DFT results

In experiments on unstrained Nb3Sb (Pm-3n), the highest zone-centre phonon is 264.6 cm⁻¹ (single crystal, 33 K, Raman scattering). niobium antimonide (Nb3Sb) in Pm-3n ((001) in-plane biaxial strain of -3.6%) was studied in LDA (remark: without LO-TO splitting), where its top zone-centre optical mode equals 282 1/cm.
Pb2SnS2Se in Cm was studied in AM05, where its average volume per atom equals 26.0 Å3/atom.
Experimentally, YTaO4 (P2/c) has an optical gap of 5.1 eV (at an unstated temperature, from absorption and luminescence, on a powder). M'-YTaO4 in P2/c was studied in SCAN, where its calculated energy gap equals 4.47 eV.
GeSi5 in P3m1 ((0001) in-plane biaxial strain of +2.25%) was studied in optB88-vdW, where its E_strain equals 12.81 meV/atom and its mean in-plane normal stress in the tension-positive convention equals 4.180 GPa.
Experimentally, Ti6BSi2 (P-62m) has a volume of 14.86 Å³/atom (diffraction). Ti6BSi2 in P-62m was studied in SevenNet-l3i5 (machine-learned potential), where its average volume per atom equals 14.7 Å3/atom.
Ga8P5As2Sb in R3m was studied in PET-OMat-S (machine-learned potential), where its GH equals 40.68 GPa, its VRH-averaged elastic modulus E equals 100.7 GPa, its c11 equals 121.5 GPa, its c12 equals 37.07 GPa, its c13 equals 30.67 GPa and its c33 equals 137.7 GPa.
As measured, In (I4/mmm) has a volume of 26.02 Å³/atom (diffraction). Within PBE+D3(BJ), body-centered tetragonal In is found to have an average volume per atom of 26.1 Å3/atom.
barium calcium titanium oxide (BaCaTi2O6) in Imm2 (+2% (001) biaxial strain, out-of-plane dimension fixed) was studied in LDA, where its calculated smallest valence-to-conduction band gap at the same k-point equals 2.255 eV.
Within PET-OMAD-S (machine-learned potential), W2TeO9 in Cmmm is found to have a wavenumber of the lowest-lying optical phonon at the Brillouin zone centre (negative if imaginary) of -236.7 1/cm.
Sn2SiGeO8 in Pmmm ((001) in-plane biaxial strain of -0.5%) was studied in PET-OMat-S+D3(BJ) (machine-learned potential), where its average volume per atom equals 10.6 Å3/atom.
Within Stillinger-Weber (force field), CdHgZn6S8 in P3m1 (+6.75% shear strain between [11-20] and [1-100]) is found to have an E_strain of 9.161 meV/atom and a shear component of the stress tensor of 2.019 GPa.
Within r2SCAN, ZrGeO4 in P-4m2 is found to have a calculated energy gap of 1.73 eV.
Within PBE, gold gallium selenide (AuGaSe2) in P3m1 (at 1 GPa) (remark: doubtful) is found to have a c-axis length of 6.730 Å.
As measured, Cd0.25Zn0.75S (alloy, P63mc) has a band gap of 3.2 eV (film, optical absorption). Within HSE06, CdZn3S4 in Pm (on the lattice of CdZn3Se4) is found to have a calculated smallest valence-to-conduction band gap at the same k-point of 2.485 eV.
Ga3AlP2As2 in Pmm2 (+2% [001] uniaxial strain) was studied in GFN1-xTB (tight binding), where its average volume per atom equals 22.9 Å3/atom.
Within PBE, K2TaNbO6 in P4/mmm is found to have a wavenumber of the lowest-lying optical phonon at the Brillouin zone centre (negative if imaginary) of -208.6 1/cm.